EuPbTe<sub>2</sub> (R-3m, no. 166) was studied in DFT (PBE), where its maximum spin magnetic moment on a single atom equals 6.637 μB. CsVAs<sub>2</sub>Te<sub>7</sub> (C2, no. 5) was studied in r2SCAN meta-GGA, where its maximum spin magnetic moment on a single atom equals 1.885 μB. MnSe<sub>2</sub>O<sub>6</sub> (P2<sub>1</sub>/c, no. 14) (uniaxial [001] strain of +3%) was studied in r2SCAN meta-GGA, where its maximum spin magnetic moment on a single atom equals 2.822 μB, its ΔE vs. the undeformed cell equals 1.789 meV atom⁻¹ and its axial stress under uniaxial loading (tensile positive) equals 1.546 GPa. barium iron niobate (I4/mmm, no. 139) was studied in DFT (PBEsol), where its maximum spin magnetic moment on a single atom equals 3.902 μB. When unstrained MnTiO3 (R-3) is measured, the ordered moment is 4.55 μB (for Mn, at 4.2 K, by neutron diffraction). Within DFT (PBE), pyrophanite (manganese titanate) (-3% (0001) biaxial strain) is found to have a maximum spin magnetic moment on a single atom of 3.758 μB. Cs<sub>2</sub>K<sub>4</sub>Ni<sub>2</sub>O<sub>5</sub> (P4<sub>2</sub>/mnm, no. 136) was studied in r2SCAN meta-GGA, where its maximum spin magnetic moment on a single atom equals 1.360 μB. Measurements on Li2MnO3 (C2/m) find an ordered moment of 2.345 μB (for Mn, 6 K, neutron powder diffraction). layered Li<sub>2</sub>MnO<sub>3</sub> (C2/m, no. 12) was studied in LDA+U, where its maximum spin magnetic moment on a single atom equals 2.888 μB. K<sub>2</sub>Fe<sub>2</sub>ZnO<sub>4</sub> (C2/c, no. 15) was studied in r2SCAN meta-GGA, where its maximum spin magnetic moment on a single atom equals 3.480 μB.